At the PBEsol level, PdMg [P4/mmm] shows a calculated band-gap energy of 0.0 eV.

According to PBE, In3GaP4 [P-43m] (+1.2% biaxial strain in the (111) plane) has a calculated direct band gap of 0.448 eV. Experiment gives In0.75Ga0.25P (P63mc) a band gap of 1.6 eV (nanostructure, 10 K, photoluminescence assigned to band-to-band emission).

At the r2SCAN+rVV10 level, indium phosphide (InP) (+2% [111] uniaxial strain) shows an electron effective mass m* of 0.07 m0. Experiment gives unstrained InP (F-43m) an electron mass of 0.078 m_e (298 K).

At the MACE-MPA-0 (machine-learned potential) level, BaSr2Zr3O9 [P-3m1] (remark: without LO-TO splitting) shows a highest phonon wavenumber at q = 0 (without LO–TO splitting) of 780 cm-1.